Simulation summary

K3LaF6 [C2/m]
functional: N12
calculated E_g^dir: 5.958 eV

barium magnesium fluoride [Cmcm]
functional: GGA-PBEsol
calculated E_g^dir: 7.101 eV
experiment: BaMgF4 (Cmc21): optical gap = 9.5 eV (absorption onset from transmission and excitation spectra)

SnZnTe2 [P6_3mc], sheet, 1 layer
functional: evGW0@PBEsol
calculated E_g^dir: 2.510 eV

(001) lanthanum vanadate surface [I4_1/a], 8.9 Å film
functional: HISS
calculated E_g^dir: 5.292 eV

PbCd3S4 [Cm]
functional: r²SCAN
calculated E_g^dir: 2.289 eV

La2GeI2 [P-3m1], sheet, 2 layers
functional: HISS
calculated E_g^dir: 0.913 eV
m_h* (harmonic average over directions): 0.610 mₑ

(100) Sr2ZnNAs surface [P2_1/m], 13.0 Å film
functional: HSE
calculated E_g^dir: 1.030 eV

(010) Hg3STe2 surface [Imm2], 13.4 Å film
functional: HSEsol
calculated E_g^dir: 0.722 eV

(010) orthorhombic cadmium orthostannate surface, 9.9 Å film
functional: r2SCAN+rVV10
calculated E_g^dir: 1.160 eV

(11-20) ordered Cd0.4Zn0.6S0.4Te0.6 surface [R3m], 4.2 Å film
functional: HSE
calculated E_g^dir: 3.121 eV

K2SCl4Br2 [I4/m], (101) surface, 17.0 Å film
functional: HSEsol
calculated E_g^dir: 2.672 eV

(100) Pb4CdTe5 surface [C2/m], 7.7 Å film
functional: vdW-DF
calculated E_g^dir: 0.700 eV